{"formula": "cooperite (PtS)", "xc": "DFT-PBEsol", "bulk elastic modulus [GPa]": 150}
{"formula": "Mg3ZnO4", "sg": "P4/mmm", "case": "-2.4% biaxial strain in the (001) plane", "xc": "DFT-r2SCAN", "theoretical E_gap [eV]": 3.32}
{"formula": "ScYN2", "sg": "P4/nmm, #129", "xc": "DFT-PBEsol", "wavenumber of the lowest-lying optical phonon at the Brillouin zone centre (negative if imaginary) [cm⁻¹]": 135.1}
{"formula": "ordered AlAs0.5Sb0.5", "sg": "P-4m2, #115", "case": "(001) plane strained biaxially by +1%", "xc": "PBEsol+SOC", "wavenumber of the lowest-lying optical phonon at the Brillouin zone centre (negative if imaginary) [cm⁻¹]": 74.68}
{"formula": "α-Sn", "sg": "Fd-3m", "case": "-2.4% uniaxial strain along [110], other dimensions held", "xc": "DFT-PBEsol", "density of electronic states g(E) within roughly 0.2 eV on either side of the Fermi level [states/eV per atom]": 0.062, "energy difference ΔE with respect to the unstrained lattice [meV atom⁻¹]": 4.892, "uniaxial normal stress (compression negative) [GPa]": -1.808}
{"formula": "TiP-type ZrAs", "sg": "P63/mmc, #194", "case": "(0001) plane strained biaxially by +1%", "xc": "PET-MAD-S 1.6 (machine-learned potential)", "volume per atom [A^3/atom]": 20.7, "lab value": "unstrained ZrAs (P63/mmc): volume 20.16 Å³/atom (diffraction)"}
{"formula": "B1 LaS", "case": "(001) plane strained biaxially by +2%", "xc": "DFT-PBEsol", "(ρλ)_ab [10⁻¹⁶ Ω m²]": 11.75, "ρ0λ along c [10⁻¹⁶ Ω m²]": 10.62, "energy difference ΔE with respect to the unstrained lattice [meV atom⁻¹]": 13.66, "mean in-plane normal stress in the tension-positive convention [GPa]": 4.204}
{"formula": "beta1-NiZn", "sg": "P4/mmm, #123", "xc": "DFT-PBEsol", "density of electronic states g(E) within roughly 0.2 eV on either side of the Fermi level [states/eV per atom]": 0.298, "mean Fermi speed [10⁵ m/s]": 7.277, "polarization-averaged intraband plasma energy [eV]": 6.371, "bare in-plane plasma frequency ωp,ab [eV]": 5.458, "Drude plasma energy ħω_p along the c axis [eV]": 7.886, "directionally averaged resistivity–mean free path product [10⁻¹⁶ Ω m²]": 9.755}
{"formula": "B2 ScCu", "xc": "DFT-r2SCAN", "density of electronic states g(E) within roughly 0.2 eV on either side of the Fermi level [states/eV per atom]": 0.633, "mean Fermi speed [10⁵ m/s]": 5.439, "polarization-averaged intraband plasma energy [eV]": 5.529, "directionally averaged resistivity–mean free path product [10⁻¹⁶ Ω m²]": 9.351}
{"formula": "antifluorite Li2S", "sg": "Fm-3m, #225", "case": "(111) plane strained biaxially by +2.4%", "xc": "DFT-PBE", "theoretical E_gap [eV]": 3.32}
{"formula": "anti-NiAs-type NbN", "xc": "revPBE", "volume per atom [A^3/atom]": 10.9, "lab value": "volume 10.55 Å³/atom (diffraction)"}
{"formula": "MgCd2Te3", "sg": "P3m1", "xc": "DFT-PBEsol", "c13 [GPa]": 27.16, "c33 [GPa]": 63.51, "c44 [GPa]": 11.44, "Voigt-Reuss-Hill Poisson ratio ν_VRH": 0.350, "polycrystalline P-wave velocity [km s⁻¹]": 3.340, "speed of sound (shear waves, polycrystal) [km s⁻¹]": 1.604}